Calculated properties

DFT (r2SCAN) gives monoclinic Ag2Au2SnPbO4 [C2, monoclinic] a V/N of 17.4 Å³/atom.

DFT (PBEsol) predicts that monoclinic LiCuGa2Se2S2 [C2, monoclinic] (+2.4% (010) biaxial strain, out-of-plane dimension fixed) (remark: without LO-TO splitting) has a highest Γ-point phonon frequency of 354 cm-1.

DFT (r2SCAN) predicts that pyrochlore Lu2Ti2O7 [Fd-3m, cubic] (+1% biaxial strain parallel to (001)) has a crystal density of 7.312 g cm⁻³, an average nearest-neighbor distance of 2.015 Å, a d_min(O–first shell) of 1.954 Å, a longest O bond length in the first coordination shell of 2.175 Å and an out-of-plane strain ε⊥ for the (001) orientation of -0.654 %. Experiment gives unstrained Lu2Ti2O7 (Fd-3m) a density of 7290 kg/m³, or 7.29 g/cm³.

DFT (PBEsol) predicts that trigonal Ag2GaAlO4 [P-3m1, trigonal] has a me* of 0.40 m₀.

MACE-MPA-0 (machine-learned potential) predicts that tetragonal MgAu2GeO4 [I-4, tetragonal] (in the MgAg2GeO4 lattice) has a minimum optical phonon frequency ω_min at the Γ point (imaginary modes negative) of -93.65 cm-1.

DFT (PBEsol) gives RbLaSnBr6 [P312] (remark: doubtful: two programs disagree under PBEsol) a calculated direct band gap of 3.111 eV.

PBEsol+D3(BJ) predicts that monoclinic NaCP [Cc, monoclinic] has a me* of 0.41 m₀.

DFT (r2SCAN) gives monoclinic AlGaV2O8 [C2/m, monoclinic] a ΔHf of -2.59 eV atom⁻¹.

DFT (r2SCAN) gives orthorhombic YInO3 (-1.6% biaxial strain parallel to (010)) a strain energy of 5.380 meV/atom and an avg. in-plane stress (+ = tension) of -4.190 GPa.

MACE-MPA-0 (machine-learned potential) predicts that BiSbO3 [Pna21] has a VRH shear modulus G of 17.15 GPa, an E_Hill of 39.31 GPa, a highest zone-center phonon frequency of the computed cell of 614.4 cm-1, an enthalpy of mixing ΔH_mix from the Pccn end members Bi2O3 and Sb2O3 of -9.898 meV/atom, a ν (Hill average) of 0.146 and a speed of sound (longitudinal, polycrystalline) of 2.545 km/s.

MACE-MPA-0 (machine-learned potential) predicts that SrMgTaPt2 [I-4m2] has a bulk modulus B0 of 77 GPa.

hybrid DFT (HSE06) predicts that tetragonal HfZrZnAg [P4mm, tetragonal] (remark: doubtful: it includes the strain energy of another functional's geometry) has a ΔHf of -0.13 eV atom⁻¹.

LAK gives half-Heusler CuMgSb (remark: doubtful) a density of electronic states g(E) within roughly 0.4 eV on either side of the Fermi level of 0.105 states/eV per atom.

r2SCANh gives tetragonal Cs4KCuO2Te [P4/mmm, tetragonal] (in the Cs4KCuO2Se lattice) a calculated direct band gap of 1.828 eV.

DFT (r2SCAN) predicts that monoclinic Rb2LaBiSe4 [P2/m, monoclinic] has a directionally averaged hole effective mass (harmonic mean) of 0.676 m₀.

SG4 predicts that Mg5S4Te [I-4m2] (+1% biaxial strain in the (001) plane) has a strain energy of 0.506 meV/atom and an avg. in-plane stress (+ = tension) of 0.330 GPa.

HSE06+D3 predicts that monoclinic GeIBr2 [C2/m, monoclinic] (2 GPa) (remark: without LO-TO splitting) has a highest Γ-point phonon frequency of 329 cm-1.

r2SCAN+D3(BJ) predicts that pyrite-type SiN2 (uniaxial strain ε = +0.5% along [110]) has a V/N of 7.3 Å³/atom.

DFT (PBEsol) gives KIrSe2 [P-3m1] a bulk modulus B0 of 63 GPa.

hybrid DFT (HSE06) gives hexagonal Ca2PdCuP2 [P-6m2, hexagonal] a calculated VBM–CBM gap of 0.00 eV.

r2SCAN+D3(BJ)-ATM predicts that trigonal BaTiP2O8 [P-3m1, trigonal] (remark: doubtful) has a me* of 1.28 m₀.

DFT-LDA predicts that MgTe [F-43m] (-2% biaxial strain in the (111) plane) has a V/N of 32.3 Å³/atom. As measured, unstrained MgTe (P63mc) has a volume of 32.42 Å³/atom (diffraction).

DFT (r2SCAN) predicts that rhombohedral Sc4Au3In [R-3m, rhombohedral] (+2% biaxial strain parallel to (10-10)) has a density of electronic states g(E) within roughly 0.2 eV on either side of the Fermi level of 0.693 states/eV per atom, a strain energy of 7.645 meV/atom and an avg. in-plane stress (+ = tension) of 2.875 GPa.

DFT (PBEsol) gives rhombohedral BaSrAsBr [R3m, rhombohedral] a highest zone-center phonon frequency of the computed cell of 153.0 cm-1.

DFT (r2SCAN) gives tetragonal AgZnAsO4 [I-4, tetragonal] a me* of 0.35 m₀.

AM05 gives tetragonal BaSr2CaPt [P4/mmm, tetragonal] a ΔHf of -0.34 eV atom⁻¹.

DFT-LDA predicts that orthorhombic TiNi2 [Cmcm, orthorhombic] (uniaxial strain ε = +1% along [010]) has a calculated VBM–CBM gap of 0.00 eV.

DFT (PBEsol) predicts that tetragonal PdCuGa2 [P4/mmm, tetragonal] (in the PdCuAl2 lattice) has a calculated VBM–CBM gap of 0.00 eV.

hybrid DFT (HSE06) gives BaCa4Cd [P4/mmm] a bulk modulus B0 of 17 GPa.

hybrid DFT (HSE06) gives cubic Ta6GaSi [Pm-3, cubic] (remark: without LO-TO splitting) a highest Γ-point phonon frequency of 235 cm-1.

r2SCAN+rVV10 predicts that hexagonal LiCu6Ge [P-6m2, hexagonal] has a density of electronic states g(E) within roughly 0.2 eV on either side of the Fermi level of 0.261 states/eV per atom.

DFT (PBEsol) gives orthorhombic CaMg2CdO4 [Cmmm, orthorhombic] a V/N of 11.6 Å³/atom.